Q: What does PET-MAD-S 1.6 (machine-learned potential) give for BaYAgS$_2$Te (Cmcm)?
A: The mean atomic volume is 29 A^3/atom.

Task: estimate the optPBE-vdW result for HfIr$_2$Cu (P4/mmm).
Answer: mean atomic volume 15 A^3/atom

Q: What does DFT (PBEsol) give for SnGeSe2 (Cm)?
A: The mean atomic volume is 24 A^3/atom.

Q: What does MEAM (force field) give for 4H-SiC (under an applied pressure of 15 GPa)?
A: The mean atomic volume is 10 A^3/atom.
In the lab, SiC (R3m) at ambient pressure shows a volume of 10.35 Å³/atom (diffraction).

Task: estimate the PET-MAD-S 1.6+D3(BJ) (machine-learned potential) result for SrCaTe$_2$ (R$\bar{3}$m).
Answer: mean atomic volume 34 A^3/atom

Q: What does BEEF-vdW give for Cs$_2$Ni$_3$Se$_4$ (Fmmm)?
A: The mean atomic volume is 29 A^3/atom.

Q: What does hybrid DFT (HSE06) give for Co$_3$InAl$_2$ (P4/mmm)?
A: The mean atomic volume is 12 A^3/atom.

Q: What does r²SCAN+rVV10 give for IrPdO2 (R-3m)?
A: The mean atomic volume is 12 A^3/atom.

Task: estimate the SevenNet-0 (machine-learned potential) result for CuGeF$_6$ (P$\bar{1}$) (biaxial ε$_∥$ = -1%, (001) plane).
Answer: mean atomic volume 13 A^3/atom

Task: estimate the MACE-MPA-0 (machine-learned potential) result for BeZn$_3$Te$_4$ (P$\bar{4}$3m).
Answer: mean atomic volume 28 A^3/atom

Task: estimate the PET-MAD-S 1.6 (machine-learned potential) result for TiNb$_2$ (Cmcm).
Answer: mean atomic volume 18 A^3/atom

Q: What does DFT (r2SCAN) give for Hf2SnGeO8 (Cmm2)?
A: The mean atomic volume is 12 A^3/atom.